rhombohedral In₂Ga₃P₄As (R3m)
functional: DFT-PBEsol
cell volume per atom: 22.7 Å³ per atom

orthorhombic In₃SbTe₂ (indium antimony telluride) (Immm)
functional: DFT-PBEsol
cell volume per atom: 28.5 Å³ per atom

cubic Sc₄PSe₃ (Pm3̄m), +2% biaxial strain in (111), no Poisson relaxation
functional: HSE03
remark: without LO-TO splitting
highest phonon wavenumber at q = 0 (without LO–TO splitting): 271 cm^-1

L10 CoPt, [001] axis strained uniaxially by -2%
functional: DFT-PBEsol
softest optical mode frequency at q = 0 (negative if unstable): 170.3 cm^-1

rhombohedral BeMg₃S₂Te₂ (R3m)
functional: PET-OMat-S (machine-learned potential)
Voigt–Reuss–Hill shear modulus: 18.79 GPa
isotropic Young's modulus in the Voigt–Reuss–Hill (VRH) scheme: 49.68 GPa
c11: 77.35 GPa
c12: 31.51 GPa
c13: 27.94 GPa
c33: 89.43 GPa

trigonal BaSr₂NiSi₂O₈ (P3̄m1)
functional: hybrid DFT (HSE06)
net magnetic moment μ: 0.14 μB per atom

cubic MnPd₂In (Fm3̄m)
functional: LAK
net magnetic moment μ: 1.11 μB per atom

TaWV2S8 (Pmm2), +2.4% biaxial strain in the (010) plane
functional: rVV10
cell volume per atom: 19.4 Å³ per atom

trigonal ScNaTe₂ (P3̄m1)
functional: DFT (r2SCAN)
conduction-band effective mass: 0.79 m0

In2Ga3P3S3 (Pmm2)
functional: AM05
remark: doubtful: it includes the strain energy of another functional's geometry
ΔH_f: -0.44 eV/atom

LiZn2GaAl (I-4m2)
functional: DFT (r2SCAN)
ΔH_f: -0.05 eV/atom

rhombohedral In₂GeO (R3̄m)
functional: BEEF-vdW
ΔH_f: -0.51 eV/atom

monoclinic B₂Al₂NP₃ (C2)
functional: PET-OMAD-S (machine-learned potential)
remark: without LO-TO splitting
highest phonon wavenumber at q = 0 (without LO–TO splitting): 812 cm^-1

monoclinic Ti₂NbC₂ (C2/c)
functional: PET-OMat-S (machine-learned potential)
cell volume per atom: 12.7 Å³ per atom

hexagonal SrAgSi (P6₃/mmc)
functional: DFT-PBEsol
c33: 67.91 GPa
c44: 28.10 GPa
free-carrier plasma energy averaged over all directions: 4.643 eV
ab-plane unscreened plasma frequency: 5.588 eV
bare c-axis plasma frequency ω_p,c: 1.495 eV
(ρλ)_avg over directions: 13.84 10⁻¹⁶ Ω m²

CaO2 (Pna21), -1% biaxial strain in the (001) plane
functional: DFT-PBEsol
static relative permittivity: 9.5

monoclinic Ba₄AsI₅ (C2/m)
functional: hybrid DFT (HSE06)
computed band gap E_g: 2.36 eV

cubic Ba₂RuAlO₆ (Fm3̄m), [110]–[001] shear strain: +1.5%
functional: DFT-PBEsol
remark: not the ground state
net magnetic moment μ: 0.28 μB per atom

orthorhombic Mo₃Nb (Cmcm), same cell size and shape as Ta₃Nb
functional: hybrid DFT (HSE06)
computed band gap E_g: 0.00 eV

monoclinic In₂AlGaP₂Sb₂ (Pm)
functional: DFT-PBEsol
softest optical mode frequency at q = 0 (negative if unstable): 43.05 cm^-1

rhombohedral Pb₂Zn₃S₃Se₂ (R3m)
functional: DFT (r2SCAN)
conduction-band effective mass: 0.86 m0

Zn3Cd2In2S8 (F222)
functional: DFT-PBEsol
cell volume per atom: 22.5 Å³ per atom

SbAs3S2Se4 (Cm)
functional: SCAN0
remark: doubtful: it includes the strain energy of another functional's geometry
E_mix (ref. Sb₂SSe₂ and As₂SSe₂, both R3̄m): -17.84 meV per atom

orthorhombic GeCu₂O₄ (Fddd), +2% (110) biaxial strain
functional: DFT (r2SCAN)
largest atomic spin magnetic moment: 0.683 μB
ΔE vs. the undeformed cell: 4.388 meV per atom
average in-plane stress (σ_xx + σ_yy)/2 (tensile > 0): 3.190 GPa
expt.: unstrained GeCu2O4 (I41/amd): ordered moment 0.89 μB (for Cu, 2 K, neutron powder diffraction)

trigonal Ba₂OsO₆ (P3̄m1)
functional: DFT (r2SCAN)
remark: without LO-TO splitting
highest phonon wavenumber at q = 0 (without LO–TO splitting): 808 cm^-1

trigonal Hf₂TiS₄Se₂ (P3m1)
functional: PBEsol+DMFT
computed band gap E_g: 0.28 eV

V4Mo (R-3m)
functional: AM05
softest optical mode frequency at q = 0 (negative if unstable): 215.4 cm^-1

sphalerite (zinc monosulfide), [001] axis strained uniaxially by +1%
functional: HISS
computed minimum direct energy gap: 3.890 eV
expt.: unstrained ZnS (zinc blende, F-43m): band gap 3.68 eV (direct, bulk)

orthorhombic Si₃Ge₂Sn (Imm2)
functional: revTPSS
remark: doubtful: the gap is so narrow that the bands may be inverted
directionally averaged hole effective mass (harmonic mean): 0.135 m0

orthorhombic Ag₂TiS₃ (Cmc2₁)
functional: hybrid DFT (HSE06)
computed minimum direct energy gap: 1.391 eV

TiAl3 (Pm-3m), on the lattice of TiRu3
functional: r2SCAN-L
DOS within ~0.2 eV of E_F: 0.540 states/eV per atom
average band velocity magnitude at E_F: 5.362 10⁵ m/s

TaAgGa2 (P4/mmm)
functional: DFT (r2SCAN)
cell volume per atom: 16.1 Å³ per atom